{"compound": "zinc-blende GaN", "space_group": "F-43m", "method": "PET-OMAD-S (machine-learned potential)", "calculated Vickers hardness (empirical relation) [GPa]": 15.10, "vL (polycrystal) [km s⁻¹]": 7.156, "transverse acoustic velocity vT in polycrystalline form [km s⁻¹]": 4.047, "θD from elastic constants [K]": 595.6, "experiment": "Knoop hardness = 1830 kgf/mm² (zincblende); GaN (P63mc): longitudinal speed of sound = 7.799 km/s (single crystal, average of measured single-crystal elastic constants), transverse speed of sound = 4.44 km/s (from the single-crystal elastic constants), Debye temperature = 600 K (298 K)"}
{"compound": "Ga6PNSb4", "space_group": "C222, no. 21", "method": "PBEsol", "calculated Vickers hardness (empirical relation) [GPa]": 4.319, "vL (polycrystal) [km s⁻¹]": 4.290, "transverse acoustic velocity vT in polycrystalline form [km s⁻¹]": 2.261, "θD from elastic constants [K]": 262.7}
{"compound": "Sn4SiGe5", "space_group": "Imm2, no. 44", "method": "PBEsol", "calculated Vickers hardness (empirical relation) [GPa]": 4.717, "vL (polycrystal) [km s⁻¹]": 4.277, "transverse acoustic velocity vT in polycrystalline form [km s⁻¹]": 2.423, "θD from elastic constants [K]": 267.3}
{"compound": "AlGa2In2As4P", "space_group": "Cm, no. 8", "method": "PBEsol", "calculated Vickers hardness (empirical relation) [GPa]": 5.432, "vL (polycrystal) [km s⁻¹]": 4.779, "transverse acoustic velocity vT in polycrystalline form [km s⁻¹]": 2.685, "θD from elastic constants [K]": 307.6}
{"compound": "InAl4Ga2P7", "space_group": "Cm, no. 8", "method": "PBEsol", "calculated Vickers hardness (empirical relation) [GPa]": 6.821, "vL (polycrystal) [km s⁻¹]": 6.618, "transverse acoustic velocity vT in polycrystalline form [km s⁻¹]": 3.716, "θD from elastic constants [K]": 446.3}
{"compound": "GaIn3Sb4", "space_group": "P-43m, no. 215", "method": "BEEF-vdW", "calculated Vickers hardness (empirical relation) [GPa]": 2.917, "vL (polycrystal) [km s⁻¹]": 3.409, "transverse acoustic velocity vT in polycrystalline form [km s⁻¹]": 1.919, "θD from elastic constants [K]": 193.1}
{"compound": "Ge-I", "method": "PET-OMAD-S (machine-learned potential)", "calculated Vickers hardness (empirical relation) [GPa]": 5.956, "vL (polycrystal) [km s⁻¹]": 4.681, "transverse acoustic velocity vT in polycrystalline form [km s⁻¹]": 2.731, "θD from elastic constants [K]": 318.0, "experiment": "Knoop hardness = 800 kgf/mm², or 7.85 GPa (diamond, 298 K), longitudinal speed of sound = 5.41 km/s, transverse speed of sound = 3.1 km/s (293 K), Debye temperature = 378 K (diamond cubic, calorimetric, from low-temperature heat capacity)"}
{"compound": "GaAlPSb", "space_group": "Cc, no. 9", "method": "PBEsol", "calculated Vickers hardness (empirical relation) [GPa]": 5.782, "vL (polycrystal) [km s⁻¹]": 5.253, "transverse acoustic velocity vT in polycrystalline form [km s⁻¹]": 2.988, "θD from elastic constants [K]": 342.1}
{"compound": "AlGaB2AsP3", "space_group": "Pm, no. 6", "method": "PBEsol", "calculated Vickers hardness (empirical relation) [GPa]": 10.95, "vL (polycrystal) [km s⁻¹]": 7.445, "transverse acoustic velocity vT in polycrystalline form [km s⁻¹]": 4.460, "θD from elastic constants [K]": 579.5}
{"compound": "B4AsP3", "space_group": "P-43m, no. 215", "method": "GFN1-xTB (tight binding)", "calculated Vickers hardness (empirical relation) [GPa]": 20.06, "vL (polycrystal) [km s⁻¹]": 9.696, "transverse acoustic velocity vT in polycrystalline form [km s⁻¹]": 6.096, "θD from elastic constants [K]": 866.7}
{"compound": "GaAl3PAs2Sb", "space_group": "P1, no. 1", "method": "PBEsol", "calculated Vickers hardness (empirical relation) [GPa]": 5.800, "vL (polycrystal) [km s⁻¹]": 5.491, "transverse acoustic velocity vT in polycrystalline form [km s⁻¹]": 3.102, "θD from elastic constants [K]": 358.3}
{"compound": "Sn2SiN4", "space_group": "P21/m, no. 11", "method": "PBEsol", "calculated Vickers hardness (empirical relation) [GPa]": 6.763, "vL (polycrystal) [km s⁻¹]": 6.328, "transverse acoustic velocity vT in polycrystalline form [km s⁻¹]": 2.909, "θD from elastic constants [K]": 401.0}
{"compound": "AlGaIn3P5", "space_group": "Cm, no. 8", "method": "PBEsol", "calculated Vickers hardness (empirical relation) [GPa]": 5.721, "vL (polycrystal) [km s⁻¹]": 5.396, "transverse acoustic velocity vT in polycrystalline form [km s⁻¹]": 2.980, "θD from elastic constants [K]": 346.6}
{"compound": "Sn2SiC3", "space_group": "Imm2, no. 44", "method": "LDA", "calculated Vickers hardness (empirical relation) [GPa]": 17.32, "vL (polycrystal) [km s⁻¹]": 7.181, "transverse acoustic velocity vT in polycrystalline form [km s⁻¹]": 4.346, "θD from elastic constants [K]": 597.0}
{"compound": "Sn4Si3Ge", "space_group": "Cm, no. 8", "method": "PBEsol", "calculated Vickers hardness (empirical relation) [GPa]": 5.362, "vL (polycrystal) [km s⁻¹]": 4.702, "transverse acoustic velocity vT in polycrystalline form [km s⁻¹]": 2.717, "θD from elastic constants [K]": 298.4}
{"compound": "Sn5Si3", "space_group": "P-43m, no. 215", "method": "PET-OMat-S (machine-learned potential)", "calculated Vickers hardness (empirical relation) [GPa]": 4.607, "vL (polycrystal) [km s⁻¹]": 4.305, "transverse acoustic velocity vT in polycrystalline form [km s⁻¹]": 2.553, "θD from elastic constants [K]": 270.7}